r2SCAN meta-GGA run on MoP₂ in Cmc2₁, No. 36 finished: volume per atom = 14.8 Å³/atom
r2SCAN meta-GGA run on Sc₃Zr₂N₄ in C2/m, No. 12 finished: volume per atom = 13.1 Å³/atom
B3LYP run on Cu₈SnSi₃S₁₂ in P1, No. 1 finished: volume per atom = 19.5 Å³/atom
r2SCAN meta-GGA run on ScNiGa in C2/m, No. 12 finished: volume per atom = 15.7 Å³/atom
r2SCAN+rVV10 run on wurtzite HgS in P63mc finished: volume per atom = 25.6 Å³/atom [measured: HgS (F-43m): volume = 25.05 Å³/atom (diffraction)]
r2SCAN+rVV10 run on Cu4S3I in P3m1 finished: volume per atom = 18.8 Å³/atom
r2SCAN+rVV10 run on Zr₅In₃Si in P6₃/mcm, No. 193 finished: volume per atom = 21.3 Å³/atom
r2SCAN meta-GGA run on Zr₂Ni₃ in Cmcm, No. 63 finished: volume per atom = 15.1 Å³/atom
r2SCAN meta-GGA run on SrAu₃Al₃ in Pmmn, No. 59 finished: volume per atom = 19.7 Å³/atom
r2SCAN meta-GGA run on Ce₂Co₁₂Ge₇ in P6̄, No. 174 finished: volume per atom = 13.7 Å³/atom
r2SCAN+rVV10 run on K2Hg3Ge2Se8 in Aea2 finished: volume per atom = 28.7 Å³/atom [measured: volume = 28.50 Å³/atom (diffraction)]
r2SCAN meta-GGA run on NiOsSb₄ in P2₁, No. 4 finished: volume per atom = 21.7 Å³/atom
r2SCAN meta-GGA run on HoRh₃B₂ in P6/mmm, No. 191 finished: volume per atom = 13.0 Å³/atom
r2SCAN meta-GGA run on Hf₈C₃N₄ in C2/m, No. 12 finished: volume per atom = 12.7 Å³/atom
r2SCAN+U+rVV10 run on ungemachite (K₃Na₈Fe(NO₃)₂(SO₄)₆·6H₂O) finished: volume per atom = 12.1 Å³/atom [measured: volume = 12.60 Å³/atom (diffraction)]
r2SCAN+rVV10 run on Sc₄Zr₃O₁₂ in P1̄, No. 2 finished: volume per atom = 11.7 Å³/atom
r2SCAN+rVV10 run on ordered Mg₀.₇₅Zn₀.₂₅S in Pmn2₁, No. 31 finished: volume per atom = 21.7 Å³/atom
r2SCAN+rVV10 run on HfTiCdN in P-3m1, no spin finished: volume per atom = 15.4 Å³/atom
r2SCAN+rVV10 run on CuPtAsSe2 in P2/c finished: volume per atom = 21.2 Å³/atom
HSE06 hybrid DFT run on SrTiO₃ in R3m, No. 160 finished: volume per atom = 11.9 Å³/atom [measured: SrTiO3 (Pm-3m): volume = 11.91 Å³/atom (diffraction)]
DFT-LDA run on Zr₃Ta₃N in Fd3̄m, No. 227 finished: volume per atom = 17.0 Å³/atom
r2SCAN meta-GGA run on Pb₂Lu₂O₇ in Fd3̄m, No. 227 finished: volume per atom = 13.4 Å³/atom
r2SCAN+rVV10 run on CeZn₅ in P6/mmm, No. 191 finished: volume per atom = 17.1 Å³/atom [measured: volume = 18.21 Å³/atom (diffraction)]
HSE06 hybrid DFT run on ZnMnGeO₄ in R3̄, No. 148 finished: volume per atom = 14.0 Å³/atom
r2SCAN meta-GGA run on Fe4Co in C2/m finished: volume per atom = 11.5 Å³/atom
r2SCAN+rVV10 run on ZrTiPd in P4/nmm finished: volume per atom = 17.8 Å³/atom
r2SCAN+rVV10 run on Sr₄UN₄ in C2/m, No. 12 finished: volume per atom = 22.6 Å³/atom
r2SCAN meta-GGA run on CaB₄O₆F₂ in P1̄, No. 2 finished: volume per atom = 11.8 Å³/atom
r2SCAN meta-GGA run on SrRu2O8 in R-3 finished: volume per atom = 15.9 Å³/atom
r2SCAN meta-GGA run on Pd₅Au₅In₂ in C2/m, No. 12 finished: volume per atom = 16.7 Å³/atom
r2SCAN meta-GGA run on Zr₂Ge in I4/mcm, No. 140 finished: volume per atom = 20.0 Å³/atom
r2SCAN+rVV10 run on AgBi₄S₇ in Cm, No. 8 finished: volume per atom = 24.5 Å³/atom